First-principles data

- lanthanum yttrium scandium oxide LaYSc$_2$O$_6$ (P4/mmm, no. 123): HSEsol theoretical E$_g$ (direct) 4.004 eV
- forsterite (dimagnesium silicate), under an applied pressure of 6 GPa: AM05 theoretical E$_g$ (direct) 5.107 eV; vs measured: Mg2SiO4 (forsterite, Pnma) at ambient pressure: band gap = 7.8 eV
- LaTaO4 (P-4m2): GGA-PBE theoretical E$_g$ (direct) 2.671 eV
- Sc$_2$Au$_2$O$_3$Se$_3$ (C2, no. 5), +1% [100] uniaxial strain, lateral dimensions fixed: GGA-PBEsol (remark: doubtful: the gap is so narrow that the bands may be crossed or inverted) theoretical E$_g$ (direct) 0.462 eV
- spinel zinc aluminum sulfide, ε_[110] = -0.8%, uniaxial: HSE06@PBE theoretical E$_g$ (direct) 3.364 eV
- SiO2 (P6422), -2.4% biaxial strain in the (0001) plane, other dimensions held: HSE06+D3(BJ) theoretical E$_g$ (direct) 7.760 eV; vs measured: unstrained SiO2 (P42/mnm): optical gap = 8.75 eV (single crystal, 290 K, optical absorption threshold)
- SrPbHf2O6 (P4/mmm): GW (G0W0 from PBE) theoretical E$_g$ (direct) 3.893 eV
- barium titanium tin oxide Ba$_2$TiSnO$_6$ (Pmm2, no. 25): GGA-PBEsol theoretical E$_g$ (direct) 2.211 eV
- anatase-type SnO2 (I41/amd), -3% uniaxial strain along [110]: GGA-PBEsol theoretical E$_g$ (direct) 1.735 eV; vs measured: SnO2 (P42/mnm): band gap = 3.6 eV (n-type)
- ordered NaTa$_{0.5}$Nb$_{0.5}$O$_3$ (R3, no. 146): GGA-PBE theoretical E$_g$ (direct) 2.499 eV
- ordered AlAs$_{0.5}$Sb$_{0.5}$ (Pmn2$_1$, no. 31), -4.5% [010] uniaxial strain, lateral dimensions fixed: GW (G0W0 from PBE) theoretical E$_g$ (direct) 1.308 eV
- ordered Sr$_{0.5}$Ca$_{0.5}$TiO$_3$ (I$\bar{4}$2m, no. 121), -4.5% equibiaxial strain in (001): GW (G0W0 from PBE) theoretical E$_g$ (direct) 3.995 eV